## ordered PbS0.5Se0.5 (space group R-3m)
PET-OMAD-S (machine-learned potential) results
average volume per atom: 27.1 Å³ per atom

## wurtzite InAs (space group P6_3mc)
r2SCAN+rVV10 results
computed smallest valence-to-conduction band gap at the same k-point: 0.168 eV
expt.: InAs (wurtzite, P63mc): band gap 0.48 eV (nanostructure, 10 K, polarized photocurrent spectroscopy)

## K2PtI6 (space group Fm-3m)
HSE06@PBE results
computed VBM–CBM gap: 1.12 eV
expt.: K2PtI6 (P4/mnc): band gap 1.36 eV (powder)

## ZnFe2Se4 (space group Fd-3m), no spin
DFT (PBE) results
remark: doubtful
density of states within about 0.4 eV of the Fermi energy: 1.045 states/eV per atom

## α-Al2O3 (space group R-3c), -3.6% biaxial strain in the (0001) plane, other dimensions held
DFT (PBE) results
mean nearest-neighbour (NN) spacing: 1.826 Å
minimum first-shell distance around O: 1.826 Å
distance from oxygen to the furthest atom in its first coordination sphere: 1.944 Å

## Ge3C (space group P6_3mc)
DFT (r2SCAN) results
ρ: 5.563 g/cm^3
mean nearest-neighbour (NN) spacing: 2.130 Å
lattice parameter along the a axis: 3.611 Å
lattice parameter c: 12.16 Å
average of the 4 shortest interatomic distances from the C site: 2.127 Å

## Ti2CoCu (space group P4/mmm)
DFT (PBEsol) results
density of states within about 0.2 eV of the Fermi energy: 1.277 states/eV per atom
Fermi velocity averaged over the Fermi surface: 2.403 10⁵ m/s
spin polarization ratio near the Fermi energy: -0.29 %

## layered LiNbO2, (0001) biaxial strain, ε = +1%
MACE-MPA-0 (machine-learned potential) results
strain energy: 2.871 meV/atom
⟨σ_∥⟩ (tension positive): 4.492 GPa